First-principles data

According to HSE06, AlCuRu in No. 107 has a formation energy of -0.22 eV/atom.
According to PBEsol, MoTa$_7$ in No. 123 has a density of states N(E) averaged over approximately E$_F$ ± 0.2 eV of 1.201 states/eV per atom, a G$_H$ of 68.51 GPa, a modulus of elasticity (Hill average) of 185.8 GPa, an elastic modulus C$_{11}$ of 312.8 GPa, an elastic modulus C$_{12}$ of 170.9 GPa and an elastic modulus C$_{13}$ of 165.3 GPa.
According to HSE06+D3(BJ), BiY$_3$Se$_4$F$_4$ in No. 156 has an incompressibility of 81 GPa.
According to PBEsol, Nb$_5$VN$_6$ in No. 155 (remark: doubtful) has a phonon-induced electrical resistivity parallel to the basal plane at room temperature of 28.95 μΩ-cm, a phonon resistivity ρ$_{ph}$ parallel to c at room temperature of 41.78 μΩ-cm, an e-ph coupling constant of 0.099 and an electron mean free path λ (300 K) of 19.40 nm.
According to PBEsol+D3(BJ), ZnCaK$_2$STe$_2$ in No. 8 has a calculated minimum vertical band gap of 2.259 eV.
According to PBEsol, HfSrP$_2$O$_8$ in No. 164 has a calculated minimum vertical band gap of 4.329 eV.
According to LDA, Pb$_3$GeSn$_2$ in No. 156 has an incompressibility of 41 GPa.
At the r2SCAN level, TiNbWAl in P4mm (at 2.5 GPa) shows a (V − V$_0$)/V$_0$ of -1.440 %.
According to r2SCAN, PdPtNi$_2$V$_2$ in No. 25 (biaxial ε$_∥$ = -0.5%, (100) plane) has a density of states N(E) averaged over approximately E$_F$ ± 0.2 eV of 0.805 states/eV per atom, an E(ε) − E(0) of 0.780 meV atom⁻¹ and a mean in-plane stress σ$_∥$ (positive = tensile) of -2.013 GPa.
According to PBEsol, Mg$_2$NF in No. 166 has a minimum optical phonon frequency ω$_{min}$ at the Γ point (imaginary modes negative) of -28.52 cm^-1.
According to GFN1-xTB (tight binding), 6H-SiC (biaxial ε$_∥$ = +3%, (11-20) plane) has an average volume per atom of 11.8 Å³ per atom. In experiments on unstrained SiC (6-layer polytype, P63mc), the volume is 10.36 Å³/atom (diffraction).
At the PET-MAD-S 1.6 (machine-learned potential) level, TiSc$_2$N$_2$ in No. 166 shows a formation energy of -1.66 eV/atom.
According to rVV10, Zr$_3$S$_4$Te$_2$ in No. 164 (pressure: 3 GPa) has a density of states N(E) averaged over approximately E$_F$ ± 0.2 eV of 0.282 states/eV per atom.
At the PBEsol level, IrLaCa in No. 156 (keeping the SrLaIr lattice) (remark: doubtful) shows a phonon-induced electrical resistivity parallel to the basal plane at room temperature of 61.93 μΩ-cm, a phonon resistivity ρ$_{ph}$ parallel to c at room temperature of 59.35 μΩ-cm, an e-ph coupling constant of 0.248 and an electron mean free path λ (300 K) of 7.853 nm.
According to PBEsol, Bi$_3$Sn$_2$Zn$_2$As in No. 5 has a formation energy of 0.06 eV/atom.
At the WC level, paramelaconite (Cu$_4$O$_3$) shows a density of states N(E) averaged over approximately E$_F$ ± 0.4 eV of 0.453 states/eV per atom, a spin polarisation of the electronic states near the Fermi level of 3.64 % and a largest atomic spin magnetic moment of 0.232 μB. In experiments on it, the ordered moment is 0.46 μB (single crystal, for Cu, single-crystal neutron diffraction).